formula & space group & system & method & remark & calculated energy gap [eV] & measured \\
\hline
AlCuNiIr & F$\bar{4}$3m, #216 & - & HISS & - & 0.0 & - \\
Ru2AgCu3 & Amm2 & - & HISS & - & 0.0 & - \\
SnHf$_{2}$Se$_{6}$ & C2/m, #12 & sheet, 1 layer & DFT (r2SCAN) & - & 0.8 & - \\
In2GaAlNP3 & Cm & - & hybrid DFT (HSE06) & - & 0.2 & - \\
Al$_{3}$B$_{2}$P$_{4}$As & Cm, #8 & (010) surface plane, 7.1 Å film & hybrid DFT (HSE06) & - & 1.6 & - \\
Fe$_{8}$Zr$_{2}$SiGe$_{3}$ & Amm2, #38 & - & HISS & doubtful: the cell isn't fully relaxed & 0.0 & - \\
GdSeO$_{3}$Cl & Pnma, #62 & - & HISS & - & 6.6 & - \\
Bi$_{2}$Ge$_{2}$O$_{7}$ & C2/m, #12 & (110) surface plane, 17.0 Å film & hybrid DFT (HSE06) & - & 3.4 & - \\
Ag5F4Br & I4/m & (100) surface, 7.8 Å film & BEEF-vdW & doubtful: the cells may differ in a second way, such as a distortion that only some of them made, so their differences needn't come from the stated change & 0.9 & - \\
Hf2WTiO8 & Immm & - & DFT (PBEsol) & - & 0.0 & - \\
LiScF4 & I41/a & (001) surface, 12.5 Å film & hybrid DFT (HSE06) & - & 8.5 & - \\
AlCoRhRu & P3m1, #156 & (11$\bar{2}$0) surface plane, 8.2 Å film & r2SCAN+rVV10 & - & 0.0 & - \\
InPd4Sb3 & - & (010) film, about 11 Å thick (on the ordered crystal's own axes), with Bi for the outermost Sb & hybrid DFT (HSE06) & - & 0.0 & - \\
Al$_{8}$Rh & I4/mmm, #139 & - & rev-vdW-DF2 & - & 0.0 & - \\
ordered CoGa$_{0.5}$Al$_{0.5}$ & - & (110) film, about 8 Å thick, with Hf for the outermost Al & DFT (PBEsol) & - & 0.0 & - \\
TiAl (titanium aluminide) & Pmma, #51 & (010) surface plane, 5.8 Å film & hybrid DFT (HSE06) & - & 0.0 & bulk TiAl (P4/mmm): band gap = 0 eV (metallic, no gap) \\
CoAu3Al6 & P3m1 & (11-20) surface, 4.2 Å film & hybrid DFT (HSE06) & - & 0.0 & - \\
MnFe & R-3m & - & DFT (PBEsol) & - & 0.0 & - \\
HgSnBi2 & R-3m & - & HSE12 & - & 0.0 & - \\
NiPtO$_{2}$ & - & (11-20) film, about 7 Å thick (on the ordered crystal's own axes), with Co for the outermost Ni & hybrid DFT (HSE06) & - & 0.0 & - \\
TiCu3 & Pmmn & - & SOGGA & - & 0.0 & - \\
Y3Cu2 & Cmmm & (100) surface, 8.9 Å film & hybrid DFT (HSE06) & - & 0.0 & - \\
Ga$_{2}$Pt$_{2}$SrBa & P$\bar{3}$m1, #164 & - & hybrid DFT (HSE06) & - & 0.0 & - \\
PdNiGe & P-62m & - & hybrid DFT (HSE06) & - & 0.0 & - \\
CaV3O8 & C2/m & (110) surface, 9.3 Å film & vdW-DF2 & - & 0.5 & - \\
BiY$_{4}$Te$_{3}$ & I4/mmm, #139 & (100) surface plane, 12.2 Å film & DFT (r2SCAN) & - & 0.0 & - \\
Bi$_{4}$Ti & C2/c, #15 & (001) surface plane, 4.5 Å film & hybrid DFT (HSE06) & - & 0.0 & - \\
V$_{2}$HfCaO$_{8}$ & I$\bar{4}$m2, #119 & (100) surface plane, 7.0 Å film & hybrid DFT (HSE06) & - & 4.5 & - \\
Ca2Pd6Sb & C2/m & - & r2SCAN-L & - & 0.0 & - \\
Rh$_{2}$AgIr$_{4}$ & Amm2, #38 & - & hybrid DFT (HSE06) & - & 0.0 & - \\
Sn$_{2}$Ni$_{4}$Ca & I4/mcm, #140 & (101) surface plane, 13.6 Å film & DFT-LDA & - & 0.0 & - \\
BiGaSr & Pnma, #62 & - & hybrid DFT (HSE06) & - & 0.0 & - \\